Within r2SCAN meta-GGA, chalcopyrite ZnGeAs2 [I-42d] (-3% strain applied along the [100] axis) is found to have an average volume per atom of 22.3 A^3/atom. Experimentally, unstrained ZnGeAs2 (I-42d) has a volume of 22.40 Å³/atom (diffraction).
Within HSE06 hybrid DFT, NaRhGa [P4/nmm] is found to have a D(E) averaged from about 0.2 eV below to about 0.2 eV above EF of 0.197 states/eV per atom, a G_VRH of 16.72 GPa, a polycrystalline Young's modulus (Hill) of 42.95 GPa, an elastic stiffness constant C11 of 101.3 GPa, an elastic stiffness constant C12 of 23.68 GPa and an elastic stiffness constant C13 of 13.27 GPa.
HfSnPtSe6 [R3] (under 4.5 GPa) was studied in r2SCAN+D3(BJ), where its lattice parameter a equals 6.372 angstrom, its cell parameter along the c axis equals 17.14 angstrom, its ρ_calc equals 7.986 g/cm³, its mean nearest-neighbor separation equals 2.548 angstrom, its smallest first-neighbour distance of hafnium equals 2.650 angstrom and its longest Hf bond length in the first coordination shell equals 2.665 angstrom.
Pd2CuAl [Cmmm] was studied in HSE06 hybrid DFT, where its computed band gap Eg equals 0.00 eV.
Sr2MnHgO2Se2 [Cm] was studied in HSE06 hybrid DFT, where its magnetic moment per atom equals 0.00 μB per atom.
InAl2N3 [P3m1] (-1% strain applied along the [0001] axis) was studied in WC, where its strain-induced change in total energy equals 1.361 meV per atom and its longitudinal stress in uniaxial tension (+) or compression (−) equals -3.407 GPa.
Ti2AlN [P6_3/mmc] was studied in DFT-LDA, where its frequency of the lowest Γ-point optical mode (negative values denote imaginary frequencies) equals 109.7 cm-1.
Within DFT (PBEsol), Ge5C [I-4m2] (remark: metallic, and in good metals electrons carry most of the heat; the lattice part leaves out scattering by electrons, so may be too high) is found to have a frequency of the lowest Γ-point optical mode (negative values denote imaginary frequencies) of 65.73 cm-1, a directionally averaged lattice thermal conductivity κL at 300 K of 17.49 W/(m K), a 300 K lattice thermal conductivity (LTC) transverse to the c axis of 18.67 W/(m K), a c-axis κ_lat at 300 K of 15.13 W/(m K) and a mean κ_lat of the monoisotopic crystal at T = 300 K of 19.24 W/(m K).
Within DFT (PBEsol), hexagonal MgB2 (+1.5% strain applied along the [11-20] axis) (remark: without LO-TO splitting) is found to have a top zone-centre optical mode of 689 cm-1.
Li2CdSiSe2STe [Cm] (ε_biax = +1.6% in the (001) plane) was studied in DD-r2SCANH, where its computed minimum direct band gap equals 3.152 eV.
AlTe [R3m] (under 1.5 GPa) was studied in DFT-LDA, where its computed band gap Eg equals 0.37 eV.
Within r2SCAN meta-GGA, CuRh2Pt [I-4m2] is found to have a ρ_calc of 14.15 g/cm³, a mean nearest-neighbor separation of 2.677 angstrom, a lattice parameter a of 3.802 angstrom, a cell parameter along the c axis of 7.539 angstrom and a mean distance d_avg of the 12 nearest atoms from the Cu site of 2.681 angstrom.